Computed values

Crystal & Symmetry & Case & Theory & Result & experimental value \\
\hline
SnZr$_{3}$ & Fm-3m & - & GGA-PBE & density 7.32 g/cm³; energy above competing phases 165 meV/atom; cohesive energy 5.65 eV/atom; states at Fermi level 1.39 per eV per atom & - \\
Cs$_{3}$GeI$_{3}$Br$_{2}$ & Pmm2 & - & HSE & calculated band gap 1.79 eV & - \\
PdLi$_{2}$H$_{4}$ & P4$_{2}$/mnm & - & r²SCAN & volume 9.4 Å³/atom & - \\
HgMgLi$_{2}$B$_{2}$ & P3m1 & - & r²SCAN & formation energy -0.15 eV/atom & - \\
ZnNaN & P4$_{2}$/mmc & - & r²SCAN & formation energy -0.05 eV/atom & - \\
Ra$_{2}$GeO$_{4}$ & Pnma & - & r²SCAN & calculated least direct gap 4.44 eV & - \\
CdCa$_{2}$As$_{2}$ & Cmc2$_{1}$ & - & r2SCAN+rVV10 & lowest optical vibration at Γ 71 cm⁻¹; highest vibration at Γ, with the longitudinal shift 254 cm⁻¹; mean frequency of the polar vibrations 135 cm⁻¹ & - \\
Cu$_{2}$LiP$_{2}$ & I4/mmm & - & r²SCAN & phonon-limited resistivity at 300 K along the best direction in r2SCAN 8.52 μΩ cm & - \\
TlIBr & I-4m2 & - & r2SCAN+rVV10 & density 5.72 g/cm³; energy above competing phases 146 meV/atom; cohesive energy 2.25 eV/atom; states at Fermi level 0.16 per eV per atom & - \\
IrY & Pm-3m & - & DFT-LDA & formation energy -0.79 eV/atom & formation enthalpy -132 kJ/mol (powder, direct synthesis calorimetry at 1473 K) \\
Sr(OH)$_{2}$·H$_{2}$O & Pmc2$_{1}$ & - & r2SCAN, static, by perturbation theory & powder-averaged static d 0.33 pm/V; largest static d for like polarisations 0.47 pm/V & - \\
WSe$_{2}$ & P6$_{3}$/mmc & - & HSE06+D3 & calculated band gap 1.21 eV & band gap 1.2 eV (2H) \\
Ta2NbAs2Se5 & I-42m & - & a learned potential, on a structure that the potential relaxed and DFT didn't & volume by a learned potential, on a structure that it relaxed and DFT didn't 18.64 Å³ per atom; formation energy by a learned potential, on a structure that it relaxed and DFT didn't -0.771 eV per atom; energy above rivals by a learned potential, on a structure that it relaxed and DFT didn't 42 meV per atom & - \\
Cr3Si-type HgZr$_{3}$ & - & wavelength: 633, thickness: 10 & GGA-PBEsol & yellowness b* 1; chroma C* 4; share of sunlight that a flat surface absorbs 32 %; transmittance of daylight through a film 10 nm thick 22 %; width of the hyperbolic range of photon energy 0.00 eV; contrast of the reflectance between polarisations at 633 nm 0 points & - \\
Ga$_{2}$LaI$_{5}$ & P2$_{1}$/m & - & r2SCAN+rVV10 & magnetic moment 0.00 μB/atom & - \\
IrNi$_{2}$Li$_{2}$Si & P-3m1 & - & GGA-PBE & formation energy -0.37 eV/atom & - \\
BeCdF$_{4}$ & I4$_{1}$/a & temperature: 300 & r²SCAN & share of the heat-carrying phonons' scattering that is by four-phonon collisions at 300 K by the Boltzmann equation in r2SCAN 9 %; free path beyond which half of the heat is carried at 300 K by the Boltzmann equation in r2SCAN 15.4 nm & - \\
Cs2YInF6 & Fm-3m & - & r²SCAN & density 4.41 g/cm³; energy above competing phases 86 meV/atom; cohesive energy 4.62 eV/atom & - \\
Lu$_{2}$C$_{3}$N$_{6}$ & R32 & - & r²SCAN & magnetic moment 0.00 μB/atom & - \\
BiAu$_{2}$Ca$_{2}$Sb & P3m1 & - & r²SCAN & density 8.79 g/cm³; energy above competing phases 30 meV/atom; cohesive energy 3.48 eV/atom; states at Fermi level 0.03 per eV per atom & - \\
MoAgCsO$_{4}$ & I-4 & - & r2SCAN, of the electrons alone, at long wavelengths & refractive index 1.758; birefringence 0.007 & - \\
Sn$_{2}$MgCaO$_{6}$ & R3 & - & DD-r2SCANH with spin-orbit coupling & calculated band gap 5.84 eV & - \\
Ta$_{2}$CdBi$_{2}$O$_{9}$ & I4/mmm & - & HSE & calculated band gap 2.86 eV & - \\
NiYF$_{7}$ & P312 & - & r2SCAN+U & magnetic moment 0.00 μB/atom & - \\
ZnCuScP$_{2}$ & P3m1 & - & r²SCAN & formation energy -0.82 eV/atom & - \\
CdCN$_{2}$ & R-3m & compare: mixture & RPBE against the same mixture & energy in RPBE above the mixture of its competing phases 196 meV per atom & - \\
AlGaCaO$_{4}$ & Imma & - & a calculation of effective masses (r2SCAN on HSE06's structure, without spin-orbit coupling) & hole mass in the lightest direction 4.49 mₑ; hole mass in the heaviest direction 5.71 mₑ; holes' distance to the next band at their edge 0.13 eV; electrons' least distance to the next band, among the states near their edge 2.30 eV; holes' least distance to the next band, among the states near their edge 0.00 eV & - \\
PbCsSb & Imm2 & - & r²SCAN & magnetic moment 0.00 μB/atom & - \\
NbCu$_{2}$KSe$_{4}$ & Ama2 & - & HSE & calculated band gap 2.22 eV & - \\
NaBe$_{2}$BO$_{3}$F$_{2}$ & Cc & gap: HSE06, wavelength: 589, thickness: 500 & r2SCAN+rVV10 with independent particles and HSE06's gap, at 589 nm & refractive index at 589 nm, if that lies below the direct gap 1.38; birefringence at 589 nm, if that lies below the direct gap 0.040 & - \\
V$_{2}$CAs MAX phase & - & - & time-dependent LDA & main peak of electron energy loss by TDDFT 22.4 eV & - \\
As$_{2}$Se$_{3}$ & R-3m & temperature: 600, doping: 20 & a constant relaxation time in r2SCAN with spin-orbit coupling & Seebeck coefficient with 10²⁰ electrons per cm³ at 600 K from the bands alone -163 μV/K; Seebeck coefficient with 10²⁰ holes per cm³ at 600 K from the bands alone 222 μV/K & - \\